{"compound": "Ba3Si2B6O16", "space_group": "P-1", "method": "evGW0", "calculated band gap [eV]": 9.0}
{"compound": "WP₂O₇", "space_group": "P2₁/c, no. 14", "method": "r²SCAN", "net moment [μB per atom]": 0.2}
{"compound": "Heusler InTiCu₂", "space_group": "Fm-3m, no. 225", "method": "r²SCAN", "shear modulus [GPa]": 53, "Young's modulus [GPa]": 141}
{"compound": "TcAl₄ZnSe₈", "space_group": "P-4, no. 81", "system": "double counting: following, kelvin: 600", "method": "PBEsol+DMFT at 600 K", "magnetic ions' share of the states at the poorer edge of that gap [%]": 45}
{"compound": "IrYSi", "space_group": "Pnma, no. 62", "method": "GGA-PBE", "energy of formation [eV per atom]": -1.1}
{"compound": "Mo₂Tl₃Cl₉", "space_group": "R3m, no. 160", "method": "r²SCAN+rVV10", "energy of formation [eV per atom]": -1.3}
{"compound": "Be₂MgH₆", "space_group": "F222, no. 22", "method": "r²SCANh", "calculated band gap [eV]": 6.0}
{"compound": "ReCaB₄", "space_group": "Cmmm, no. 65", "method": "GGA-PBE", "shear modulus [GPa]": 178, "Young's modulus [GPa]": 413}
{"compound": "HgO2", "space_group": "Pbca", "method": "r²SCAN+rVV10", "energy of formation [eV per atom]": 0.0}
{"compound": "Cd₃YCsS₅", "space_group": "R3m, no. 160", "method": "HSE06", "calculated least direct gap [eV]": 2.67}
{"compound": "Rb2KFeF5", "space_group": "Imm2", "method": "r²SCAN+U", "remark": "the magnetic order is undecided", "largest atomic moment [μB]": 3.36, "magnetisation [T]": 0.28, "lead of parallel spins over the best other order [meV per magnetic atom]": 0.0}
{"compound": "ZrO₂ (zirconium oxide)", "space_group": "I4/mmm, no. 139", "method": "GGA-PBE", "volume [Å³ per atom]": 10, "experiment": "ZrO2 (P21/c): volume 11.70 Å³/atom (diffraction)"}
{"compound": "AlLiRb₂F₆", "space_group": "R-3m, no. 166", "method": "r²SCAN", "volume [Å³ per atom]": 13}
{"compound": "Fe₆Mn₂O₁₁", "space_group": "P1, no. 1", "method": "r²SCAN+rVV10", "largest atomic moment [μB]": 3.71, "magnetisation [T]": 0.00, "lead of parallel spins over the best other order [meV per magnetic atom]": -248}
{"compound": "V3AuC", "space_group": "Cmcm", "method": "r²SCAN", "density [g/cm³]": 9.44, "cohesive energy [eV/atom]": 5.32, "states at Fermi level [per eV per atom]": 0.78}
{"compound": "Li2PtSe2", "space_group": "C2/m", "method": "r²SCAN+rVV10", "volume [Å³ per atom]": 18}
{"compound": "MnCsBr₂Cl₂", "space_group": "R-3, no. 148", "method": "r²SCAN", "density [g/cm³]": 3.42, "energy above competing phases [meV/atom]": 43, "cohesive energy [eV/atom]": 3.05}
{"compound": "SnLi₂S₃", "space_group": "C2/c, no. 15", "method": "an optimally tuned hybrid (PBE-based, with a spin-orbit correction)", "calculated excess of the least direct gap over the band gap, by the optimally tuned hybrid [eV]": 0.06}
{"compound": "NaLaTi₂O₆ (sodium lanthanum titanate)", "space_group": "P4mm, no. 99", "method": "r²SCAN", "density [g/cm³]": 5.00, "cohesive energy [eV/atom]": 6.44}
{"compound": "Hf2Co11", "space_group": "P-1", "method": "r²SCAN", "largest atomic moment [μB]": 1.97, "magnetisation [T]": 1.26, "size of the spin polarisation at Fermi level [%]": 51, "lead of parallel spins over the best other order [meV per magnetic atom]": 57}
{"compound": "AuKTe₂", "space_group": "P4/mbm, no. 127", "method": "DD-r²SCANH with spin-orbit coupling", "calculated band gap [eV]": 1.2}
{"compound": "MnZrGe", "space_group": "Pnma, no. 62", "method": "r²SCAN", "energy of formation [eV per atom]": -0.7}
{"compound": "Pd₄Fe₃Na", "space_group": "Pmmm, no. 47", "method": "r²SCAN", "volume [Å³ per atom]": 15}
{"compound": "Be₃Ni", "space_group": "P4/mmm, no. 123", "method": "r²SCAN", "bulk modulus [GPa]": 161}
{"compound": "CoFeCeP₂", "space_group": "I-4m2, no. 119", "method": "r²SCAN", "energy of formation [eV per atom]": -0.9}
{"compound": "K2CaVCl6", "space_group": "P21/c", "method": "GGA-PBE", "energy of formation [eV per atom]": -1.9}
{"compound": "SnCu₄Pd₂", "space_group": "P4/nmm, no. 129", "method": "r²SCAN", "density [g/cm³]": 9.76, "energy above competing phases [meV/atom]": 92, "cohesive energy [eV/atom]": 4.00, "states at Fermi level [per eV per atom]": 0.30}
{"compound": "MnTe₂ (manganese ditelluride)", "space_group": "P-3m1, no. 164", "method": "HSE06", "largest atomic moment [μB]": 4.08, "magnetisation [T]": 0.44, "lead of parallel spins over the best other order [meV per magnetic atom]": 75, "experiment": "MnTe2 (cubic, Pa-3): ordered moment 5 μB (for Mn, 4.2 K)"}
{"compound": "Al₃Pa", "space_group": "Pm-3m, no. 221", "method": "PBEsol with the coupling to phonons", "Sommerfeld coefficient γ [mJ/(mol K²)]": 15.10}
{"compound": "Li₂CoSiO₄ (lithium cobalt silicate)", "space_group": "I-4, no. 82", "method": "r²SCAN+U", "density [g/cm³]": 3.33, "energy above competing phases [meV/atom]": 21}
{"compound": "ReScEuH₆", "space_group": "F-43m, no. 216", "method": "r²SCAN", "net moment [μB per atom]": 0.8}
{"compound": "RuTe2", "space_group": "Pa-3", "method": "r²SCAN", "bulk modulus [GPa]": 120}